Computed values

CdCuAl₂ (space group P-3m1, #164) / GGA-PBEsol (remark: without LO-TO splitting) / top optical phonon: 285 cm-1
ordered Ge₀.₁₂₅Si₀.₈₇₅ (space group P-43m, #215), ε_[111] = +2%, uniaxial / GGA-PBE (remark: without LO-TO splitting) / top optical phonon: 487 cm-1
ordered Hf₀.₅Zr₀.₅Se₂ (space group P-4m2, #115) / GGA-PBE (remark: without LO-TO splitting) / top optical phonon: 225 cm-1
Ru₂CuAl₆ (space group C2/m, #12) / PET-OMAD-S (machine-learned potential) (remark: without LO-TO splitting) / top optical phonon: 426 cm-1
rutile SnO2 (space group P42/mnm), +1.5% biaxial strain in the (001) plane, other dimensions held / PET-MAD-S 1.6 (machine-learned potential) (remark: without LO-TO splitting) / top optical phonon: 724 cm-1; vs lab value: unstrained SnO2 (rutile, P42/mnm): highest zone-centre phonon 776 cm⁻¹ (B2g Raman)
ordered Cd₀.₈Hg₀.₂Se (space group I-4m2, #119) / GGA-PBEsol (remark: without LO-TO splitting) / top optical phonon: 194 cm-1
wurtzite ZnTe (space group P6₃mc, #186) / GGA-PBEsol (remark: without LO-TO splitting) / top optical phonon: 184 cm-1; vs lab value: ZnTe (F-43m): highest zone-centre phonon 176.8 cm⁻¹ (inelastic neutron scattering at room temperature)
B2 RuAl (space group Pm-3m), +0.8% uniaxial strain along [001] / GGA-PBE (remark: without LO-TO splitting) / top optical phonon: 308 cm-1
antifluorite Mg₂Pb, under biaxial strain of -1.5% in the (001) plane / EAM (force field) (remark: without LO-TO splitting) / top optical phonon: 161 cm-1
ordered In₀.₂₅Ga₀.₅Sc₀.₂₅N (space group P3m1, #156), ε_[0001] = -0.5%, uniaxial / GGA-PBEsol (remark: without LO-TO splitting) / top optical phonon: 680 cm-1
AlB₂N₂P (space group Cm, #8) / LDA (remark: without LO-TO splitting) / top optical phonon: 1405 cm-1
O1-NiO₂ / PET-OMAD-S+D3(BJ) (machine-learned potential) (remark: without LO-TO splitting) / top optical phonon: 642 cm-1
TiAsCl (space group P3m1, #156), under biaxial strain of -0.5% in the (0001) plane / LDA (remark: without LO-TO splitting) / top optical phonon: 329 cm-1
theta-TaN (space group P-6m2) / PET-OMat-S (machine-learned potential) (remark: without LO-TO splitting) / top optical phonon: 529 cm-1
LuCuNI (space group P3m1, #156) / PET-OMat-S+D3(BJ) (machine-learned potential) (remark: without LO-TO splitting) / top optical phonon: 574 cm-1
zinc-blende AlP (space group F-43m, #216) / GGA-PBE (remark: without LO-TO splitting) / top optical phonon: 427 cm-1; vs lab value: zone-centre TO phonon 439.4 cm⁻¹ (zincblende, single crystal)
L10 CuNi, ε = +3% along [100], all other strain components zero / GGA-PBE (remark: without LO-TO splitting) / top optical phonon: 258 cm-1
WO₃ (space group Pm-3m, #221), ε_[001] = -4.5%, uniaxial / r²SCAN (remark: doubtful; without LO-TO splitting) / top optical phonon: 768 cm-1
Pt2CuAl (space group P4/mmm), +1.2% uniaxial strain along [001] / LDA (remark: without LO-TO splitting) / top optical phonon: 269 cm-1
K₄PBr (space group R-3m, #166) / r²SCAN (remark: without LO-TO splitting) / top optical phonon: 222 cm-1
hexagonal close-packed Zr / ADP (force field) (remark: without LO-TO splitting) / top optical phonon: 181 cm-1
Li₂CoCl₄ (space group Cmmm, #65), ε_[100] = +1.6%, uniaxial / PET-OMat-S (machine-learned potential) (remark: without LO-TO splitting) / top optical phonon: 322 cm-1
NiCuAl₂ (space group P4/mmm, #123), under biaxial strain of -3% in the (110) plane / MACE-MPA-0 (machine-learned potential) (remark: without LO-TO splitting) / top optical phonon: 375 cm-1
Pd₃Ta (space group I4/mmm, #139), in the Pd₃Cu lattice / MACE-MPA-0 (machine-learned potential) (remark: without LO-TO splitting) / top optical phonon: 220 cm-1
KPrH₂ (space group P-3m1, #164) / GGA-PBEsol (remark: without LO-TO splitting) / top optical phonon: 748 cm-1
MgHgZnTe₃ (space group P3m1, #156), under biaxial strain of -1.5% in the (0001) plane / MACE-MPA-0 (machine-learned potential) (remark: without LO-TO splitting) / top optical phonon: 250 cm-1
C15 ScAl₂ (space group Fd-3m, #227) / GGA-PBE (remark: without LO-TO splitting) / top optical phonon: 460 cm-1
ordered Hf₀.₅Ti₀.₅VSi₂ (space group Pm, #6) / PET-OMat-S (machine-learned potential) (remark: without LO-TO splitting) / top optical phonon: 452 cm-1
B1 CsBr, at p = 1 GPa / GGA-PBEsol (remark: without LO-TO splitting) / top optical phonon: 85 cm-1; vs lab value: CsBr (Pm-3m) at ambient pressure: highest zone-centre phonon 76.39 cm⁻¹ (measured phonon dispersion)
B2 PdCu (space group Pm-3m) / PET-OMat-S (machine-learned potential) (remark: without LO-TO splitting) / top optical phonon: 209 cm-1
Na3MgYSe4 (space group P-43m) / PET-OMat-S (machine-learned potential) (remark: without LO-TO splitting) / top optical phonon: 269 cm-1
ordered Cd₀.₅Zn₀.₅S₀.₅Se₀.₅ (space group Pmm2, #25), ε = +1.6% along [001], all other strain components zero / Stillinger-Weber (force field) (remark: without LO-TO splitting) / top optical phonon: 425 cm-1